DFT results

| Crystal | Space group | System | experiment | Functional | Remark | Result |
|---|---|---|---|---|---|---|
| Pb2CdS3 | Immm | +4.5% biaxial strain in the (001) plane | - | HSE06 hybrid DFT | without LO-TO splitting | top optical phonon 226 cm⁻¹ |
| ordered In₀.₄Ga₀.₆N | R3m | - | In0.4Ga0.6N (alloy, P63mc): band gap = 2.05 eV (film, optical transmission) | r2SCAN50 | - | calculated band gap 4.01 eV |